ordered Sn2.5Ge2.5H2, two-dimensional crystal, Cl-terminated in place of the outermost H by PBE+D3(BJ) => computed VBM–CBM gap 0.00 eV
Cu3Au-type PtNi3 by DFT (PBE) => a 3.653 angstrom [experiment: a = 3.646 Å (295 K)]
SnPb3Se4 (space group #221) by DFT-LDA => mean atomic volume 26.6 Å^3/atom
Au2ZnSiO4 (space group P-3m1), N substituting for O (3-fold site), 6.25% N by PBE+D3(BJ) => a 2.865 angstrom, lattice constant c 13.43 angstrom, ⟨d⟩ from the doped site to its 3 NNs 1.853 angstrom, atomic volume change ΔΩ/Ω0 -4.917 %
(100)-oriented tetragonal ZrOS surface, 14.4 Å thick film by DFT (PBE) => IP 5.89 eV
(110)-oriented TiNbSi4 surface (space group #22), 6.2 Å thick film by DFT (PBE) => surface formation energy 2.38 J/m^2
ε-GaTe, two-dimensional crystal, 2-layer slab by PET-OMAD-S+D3(BJ) (machine-learned potential) => cleaving energy 0.52 J/m^2
InGaZnO4 (space group #160), neutral Vac_{Zn}, 28-atom host supercell, chemical potentials taken from the elemental phases by PET-OMat-S (machine-learned potential) => ΔEf 5.77 eV
BiSbSeTe2 (space group P2/m), sheet, 1 layer by rev-vdW-DF2 => IP 5.35 eV
LaRu2Si2 (space group I4/mmm), neutral Si-on-Ru antisite, 25-atom cell by DFT (PBE) => mean outward displacement of first-shell atoms from the defect site 0.103 angstrom, largest host-atom relaxation distance 0.120 angstrom
Tl3AsSeS2 (space group #8) by DFT (PBEsol) => E_form -0.28 eV per atom
zinc blende ZnS by DFT (PBEsol) => a 5.358 angstrom, calculated density 4.207 g/cc, average nearest-neighbor distance 2.320 angstrom, mean interatomic distance between sulfur and its 4 nearest neighbouring atoms 2.320 angstrom [experiment: a = 5.423 Å (zincblende, 298 K), density = 4 g/cm³ (sphalerite, specific gravity)]
Al2GaBAs4 (space group #111) by DFT (PBEsol) => directionally averaged hole effective mass (harmonic mean) 0.180 mₑ, Voigt–Reuss–Hill shear modulus 49.57 GPa, Hill Young's modulus EH 123.9 GPa, maximum zone-centre phonon frequency ω_max of the modelled cell 530.4 1/cm, enthalpy of mixing ΔH_mix from the P-43m end members Al3GaAs4 and GaB3As4 66.32 meV per atom, Voigt-Reuss-Hill Poisson ratio ν_VRH 0.250
Sb4SSe2Te3, As_{Se} (6-fold site) in a sheet, 1-in-4 replacement by r2SCAN meta-GGA (remark: doubtful) => vacuum work function 5.23 eV
PdNi7Ge4Si4 (space group Pm), neutral Ge vacancy (next to 6 Ni and 2 Si), 32-atom cell by r2SCAN meta-GGA => mean density of states in a window of roughly ±0.4 eV centred on EF 0.290 states/eV per atom
Zr3Se4S2, sheet by DFT (PBEsol) => E_form -1.40 eV per atom
α-Mg3Sb2, neutral Vac_{Mg} (6-fold site), antimony-rich, 45 atoms/cell by SCAN (remark: doubtful: it includes the strain energy of another functional's geometry) => ΔEf 1.35 eV
(001)-oriented scheelite-type ZrGeO4 surface, 7.9 Å thick film by HSE06@PBE => electron affinity χ 2.97 eV
Co2CuAg (space group #25) by SCAN => mean density of states in a window of roughly ±0.4 eV centred on EF 0.531 states/eV per atom, spin polarisation of the electronic states near the Fermi level -50.00 %, largest single-site spin moment (m_max) 1.879 μB
(010)-oriented ordered MgSe0.75Te0.25 surface (space group #8), 8.6 Å thick film by HSE06+D3(BJ) => electron affinity χ 3.15 eV
NbSe2 (space group #194), two-dimensional crystal, 4-layer slab by PBE+D3(BJ) => cleaving energy 0.67 J/m^2
(111)-oriented body-centered cubic Nb surface, 5.6 Å thick film by DFT-LDA => mean density of states in a window of roughly ±0.2 eV centred on EF 0.834 states/eV per atom
(100)-oriented MoMn surface (space group #65), 6.2 Å thick film by DFT (PBE) => computed VBM–CBM gap 0.00 eV
Ge2Si3C3Sn2 (space group #156), P_{C} (site 1 of 3), 1-in-9 replacement by DFT-LDA => mean density of states in a window of roughly ±0.4 eV centred on EF 0.104 states/eV per atom